First-principles data

Pt2Si [I4/mmm] by Eliashberg theory (on r²SCAN's linear response, with PBEsol's spin-orbit correction) → Sommerfeld coefficient γ in r2SCAN, with any correction for spin-orbit coupling 2.25 mJ/(mol K²), superconducting temperature by anisotropic Eliashberg theory in r2SCAN, with any correction for spin-orbit coupling 0.3 K, electron-phonon coupling λ 0.27, superconducting temperature by isotropic Eliashberg theory in r2SCAN, with any correction for spin-orbit coupling 0.0 K, product of λ and the phonons' mean square energy in r2SCAN, with any correction for spin-orbit coupling 117 meV², logarithmic mean energy of the phonons that couple 11.9 meV
Ca2FP [Pnma], temperature: 300, grain: 20 by Boltzmann equation in PET-MAD, on a structure that the potential relaxed and DFT didn't → mean lattice thermal conductivity in grains of 20 nm at 300 K by the Boltzmann equation in a learned potential 2.31 W/(m K)
2H-S2Sn [P-3m1] by r²SCAN → electronic permittivity by r2SCAN 6.72; vs measured: electronic permittivity 5.7 (along c)
V6O13 [C2/m] by r²SCAN+U → volume 11 Å³/atom; vs measured: volume 11.49 Å³/atom (diffraction)
KLaSi(CN2)4 [P21212] by a fit to the RPA's screening (on r²SCAN's bands) → inverse range of the screening 1.26 Å⁻¹
Mo2O6Ta [P42/mnm] by r²SCAN → volume 12 Å³/atom
In3Pd2 [P-3m1] by r²SCAN → formation energy -0.6 eV/atom; vs measured: formation enthalpy -285 kJ/mol, or -0.5908 eV/atom (300 K, high-temperature direct drop calorimetry)
ordered Cd0.75Zn0.25Te [P-43m] by HSEsol → calculated band gap 1.6 eV
Ti5VFe4 [P4/mmm], u: 4.9, double counting: fixed, bands: r2scan, kelvin: 600 by r²SCAN+DMFT at 600 K with U = 4.9 eV and a fixed double counting → resistivity's change with a tenth of the assumed scattering rate 83 %
GaNOZn [Pmc21] by r²SCAN → formation energy -1.1 eV/atom
Ga2Al4O9 [C2/m], temperature: 300, grain: 1 by r²SCAN → lattice thermal conductivity along c at 300 K by the Boltzmann equation in r2SCAN 20.73 W/(m K)
ZrTiN2 [P4/mmm] by r²SCAN with the coupling to phonons → Sommerfeld coefficient γ in r2SCAN, with any correction for spin-orbit coupling 8.03 mJ/(mol K²)